DFT results

With GFN1-xTB (tight binding), we obtain for InGaAl3P5 (No. 44) (+1.2% (010) biaxial strain) a volume per atom of 22.9 Å^3/atom.
With SevenNet-0 (machine-learned potential), we obtain for Sc<sub>8</sub>P<sub>3</sub>I<sub>3</sub> (C2/m) a K<sub>0</sub> of 59 GPa.
Calculations on InGaNAs (R3m) with WC yield a volume per atom of 19.3 Å^3/atom.
With DFT (PBEsol), we obtain for LuRhCo (Imma) (+1.5% (001) biaxial strain) a maximum first-shell bond length around rhodium of 2.996 Å and a strain component in the direction normal to (001) of -1.547 %.
Calculations on YGa2N3 (P-3m1) with DFT-LDA yield a computed band gap of 1.05 eV.
Calculations on ScAg<sub>2</sub>Mg (Fm-3m) with revPBE yield a DOS within ~0.2 eV of E<sub>F</sub> of 0.721 states/eV per atom and an average electron speed at the Fermi level of 4.948 10⁵ m/s.
With DFT (PBE), we obtain for BaCu3O4 (Cmmm) (+3% biaxial strain in the (001) plane, other dimensions held) a DOS within ~0.2 eV of E<sub>F</sub> of 0.407 states/eV per atom, an E(ε) − E(0) of 28.71 meV/atom and a half-trace of the in-plane stress tensor (compression negative) of 9.141 GPa.
With revTPSS, we obtain for HfZrGe<sub>2</sub>O<sub>8</sub> (I-4) (remark: doubtful) a hole effective mass m<sub>h</sub>* harmonically averaged over directions of 1.394 mₑ.
With DFT (PBEsol), we obtain for NaCuCl<sub>2</sub> (R-3m) (remark: doubtful) a hole effective mass m<sub>h</sub>* harmonically averaged over directions of 2.014 mₑ.
With DFT-LDA, we obtain for CdSn<sub>3</sub>S<sub>4</sub> (P4mm) (2 GPa) a DOS within ~0.2 eV of E<sub>F</sub> of 0.248 states/eV per atom.
Calculations on AuCuSn<sub>2</sub> (Pmma) (under +3% shear between [100] and [001]) with DFT (PBE) yield a computed band gap of 0.00 eV.
Calculations on ilmenite-type magnesium metagermanate with PBEsol0 yield a computed band gap of 6.49 eV. Measurements on MgGeO3 (Pbca) find an optical gap of 5.68 eV (polycrystal, 295 K, diffuse reflectance).
With PBE+D3(BJ), we obtain for CsCl-type AuZn a DOS within ~0.2 eV of E<sub>F</sub> of 0.239 states/eV per atom, an average electron speed at the Fermi level of 14.48 10⁵ m/s, an isotropic shear modulus μ (Hill approximation) of 23.58 GPa, an E<sub>Hill</sub> of 66.95 GPa, an elastic constant C<sub>11</sub> of 144.4 GPa and an elastic constant C<sub>12</sub> of 135.8 GPa. Experimentally, AuZn (Pm-3m) has a C11 of 147.4 GPa (single crystal, experiment) and a C12 of 133.9 GPa (single crystal, experiment).
Calculations on Pt<sub>2</sub>CoNi (P2/m) with SevenNet-l3i5 (machine-learned potential) yield a formation enthalpy of -0.04 eV/atom.
With DFT (PBEsol), we obtain for hexagonal-diamond germanium (P6<sub>3</sub>/mmc) a volume per atom of 23.1 Å^3/atom. In experiments on Ge (Fd-3m), the volume is 22.63 Å³/atom (298 K, diffraction).
Calculations on WMo<sub>3</sub> (Cmmm) (uniaxial strain ∥ [010]: -1.5%) with r2SCAN meta-GGA (remark: without LO-TO splitting) yield a highest Γ-point phonon frequency of 264 cm^-1.
With MACE-MPA-0 (machine-learned potential), we obtain for TiVC (R3m) a volume per atom of 12.0 Å^3/atom.
With DFT-LDA, we obtain for a sheet of SnGeSb4Se8 a hole effective mass m<sub>h</sub>* harmonically averaged over directions of 0.839 mₑ.
With DFT (PBE), we obtain for Co2FeAl (Cmmm) (Cmmm order with 67% unlike pairs) (remark: doubtful: it includes the strain energy of another functional's geometry) a formation enthalpy of -0.33 eV/atom. In experiments on Co2FeAl (alloy, Pm-3m), the formation enthalpy is -90 kJ/mol (298 K, high-temperature direct synthesis calorimetry).
With DFT (PBEsol), we obtain for Pd<sub>3</sub>NiGe<sub>4</sub> (Pm) (2.5 GPa) a DOS within ~0.2 eV of E<sub>F</sub> of 0.275 states/eV per atom.
Calculations on Fe3Ni3Si2 (Pmmm) with r2SCAN meta-GGA yield a DOS within ~0.2 eV of E<sub>F</sub> of 0.631 states/eV per atom, a spin polarisation of the electronic states near the Fermi level of -15.22 % and a largest on-site spin moment of 2.588 μ_B.
Calculations on Ga<sub>2</sub>AlP<sub>2</sub>As (P3m1) (-3.6% (0001) biaxial strain) with PET-OMAD-S (machine-learned potential) yield an E(ε) − E(0) of 30.25 meV/atom and a half-trace of the in-plane stress tensor (compression negative) of -6.702 GPa.
Calculations on yttrium(III) oxide (R-3c) (-0.8% (11-20) biaxial strain) with PBE0@PBE yield a computed band gap of 6.85 eV. As measured, unstrained Y2O3 (cubic, Ia-3) has a band gap of 5.6 eV.
Calculations on WMo<sub>3</sub>Te<sub>8</sub> (Imm2) ([100] axis strained by -2.25%, remaining dimensions unchanged) with rev-vdW-DF2 yield a computed lowest direct bandgap of 0.874 eV.
Calculations on In<sub>3</sub>GaSe<sub>2</sub>S<sub>2</sub> (P3m1) (+3% (0001) biaxial strain) with PET-MAD-S 1.6+D3(BJ) (machine-learned potential) yield an E(ε) − E(0) of 13.52 meV/atom and a half-trace of the in-plane stress tensor (compression negative) of 2.591 GPa.
With DFT (PBEsol), we obtain for In2GaAlSbAs3 (Cm) a shortest Al nearest-neighbour distance of 2.464 Å and a maximum first-shell bond length around aluminum of 2.551 Å.
Calculations on rutile-type silicon dioxide with DFT (PBE) yield a computed band gap of 4.87 eV. Experimentally, SiO2 (P42/mnm) has an optical gap of 8.75 eV (single crystal, 290 K, optical absorption threshold).
Calculations on CoPtNi<sub>3</sub>Al<sub>3</sub> (Pm) (under +6.75% shear between [001] and [010]) with DFT (PBEsol) yield a DOS within ~0.2 eV of E<sub>F</sub> of 0.575 states/eV per atom, an E(ε) − E(0) of 16.86 meV/atom and a shear stress σ<sub>s</sub> of 6.683 GPa.
With DFT-LDA, we obtain for Li<sub>8</sub>VO<sub>6</sub> (R-3) a largest on-site spin moment of 0.853 μ_B.
With DFT-LDA, we obtain for BaPbHf<sub>2</sub>O<sub>6</sub> (P4/mmm) (-2% (001) biaxial strain) an electron band mass of 0.76 mₑ.
Calculations on In<sub>2</sub>PAs (P-4m2) (uniaxial strain ∥ [001]: +1.5%) with DFT (PBEsol) yield a volume per atom of 26.9 Å^3/atom.
Calculations on Zn<sub>2</sub>HfSnO<sub>6</sub> (R3) (4 GPa) with r²SCAN+rVV10 (remark: doubtful) yield a hole effective mass m<sub>h</sub>* harmonically averaged over directions of 3.111 mₑ.